DFT results

Q: What does RPA@r2SCAN give for tetragonal perovskite KNbO$_{3}$?
A: The formation energy is -2.7 eV/atom.
When KNbO3 (orthorhombic perovskite, Amm2) is measured, the formation enthalpy is -1336 kJ/mol, or -2.769 eV/atom (powder, 298 K, oxide melt solution calorimetry with thermochemical cycle).

Q: What does TM give for La$_{2}$PtGa in P4/mmm, #123?
A: The formation energy is -0.7 eV/atom.

Q: What does MACE-MPA-0 (machine-learned potential) give for LaLuSbTe in R3m, #160?
A: The formation energy is -1.3 eV/atom.

Task: estimate the PET-MAD-S 1.6 (machine-learned potential) result for MgZr$_{2}$Ta in Cmmm, #65.
Answer: formation energy 0.1 eV/atom

Q: What does r2SCAN+SOC give for SrMgIn$_{4}$Pd$_{2}$ in Immm, #71?
A: The formation energy is -0.6 eV/atom.

Q: What does rev-vdW-DF2 give for Cd5SSeTe3 in R3m?
A: The formation energy is -0.5 eV/atom.

Task: estimate the DFT-PBEsol result for CuHg$_{2}$TlTe$_{4}$ in Cm, #8.
Answer: formation energy -0.1 eV/atom

Task: estimate the DFT-PBEsol result for BaPd$_{3}$Au$_{2}$ in P6/mmm, #191.
Answer: formation energy -0.5 eV/atom

Task: estimate the MS0 result for LuCuO$_{2}$ in P6$_{3}$/mmc, #194.
Answer: formation energy -2.5 eV/atom

Q: What does DFT (LDA) give for Bi4SSeTe4 in Pm?
A: The formation energy is -0.2 eV/atom.

Task: estimate the DFT-PBEsol result for SrLa$_{2}$O$_{4}$ in Cmcm, #63.
Answer: formation energy -3.2 eV/atom

Task: estimate the DFT-r2SCAN result for Ta$_{2}$V$_{4}$AsP$_{5}$ in Cm, #8.
Answer: formation energy -0.9 eV/atom

Task: estimate the vdW-DF3-opt1 result for Ca$_{2}$Mg$_{2}$AsTe$_{2}$Cl in Imm2, #44.
Answer: formation energy -1.3 eV/atom

Task: estimate the DFT-r2SCAN result for Zr$_{6}$CN$_{5}$ in P4/mmm, #123.
Answer: formation energy -1.8 eV/atom

Task: estimate the DFT-HSE06 result for Hg$_{7}$Se$_{2}$Te$_{5}$ in R3m, #160.
Answer: formation energy -0.3 eV/atom

Q: What does DFT-r2SCAN give for In$_{2}$AsSb in I$\bar{4}$2d, #122?
A: The formation energy is -0.3 eV/atom.

Q: What does RPA@r2SCAN give for POBr in P4/nmm?
A: The formation energy is -0.4 eV/atom.

Task: estimate the DFT-PBEsol result for Ru2AuGa4 in I4/mmm.
Answer: formation energy -0.2 eV/atom

Task: estimate the r2SCAN+D3(BJ) result for AcOH in R$\bar{3}$m, #166.
Answer: formation energy -2.4 eV/atom

Task: estimate the DFT-HSE06 result for Cu$_{7}$Ga in Fm$\bar{3}$m, #225.
Answer: formation energy -0.1 eV/atom

Q: What does DFT-HSE06 give for HfTiO$_{4}$ in P$\bar{4}$2$_{1}$m, #113 (remark: doubtful: it includes the strain energy of another functional's geometry)?
A: The formation energy is -3.4 eV/atom.
When HfTiO4 (orthorhombic alpha-PbO2 type, disordered, Pbcn) is measured, the formation enthalpy is -2034 kJ/mol (powder, 298 K, oxide-melt solution calorimetry with tabulated oxide enthalpies).

Task: estimate the DFT-HSE06 result for TiNbAu in P4/nmm.
Answer: formation energy -0.3 eV/atom

Task: estimate the GAM result for HfZr$_{2}$CN$_{2}$ in Immm, #71.
Answer: formation energy -0.8 eV/atom

Q: What does RPA@r2SCAN give for SrNiAu$_{2}$ in R3m, #160?
A: The formation energy is -0.3 eV/atom.